{"compound": "cadmium thioaluminate (CdAl2S4)", "space_group": "R-3m, #166", "method": "vdW-DF3-opt2", "remark": "without LO-TO splitting", "top optical phonon [cm-1]": 565, "expt.": "CdAl2S4 (I-4): highest zone-centre phonon = 449 cm⁻¹ (single crystal, Raman scattering)"}
{"compound": "AlHf4N4", "space_group": "I4/m, #87", "system": "at 8 GPa", "method": "PBEsol", "remark": "without LO-TO splitting", "top optical phonon [cm-1]": 591}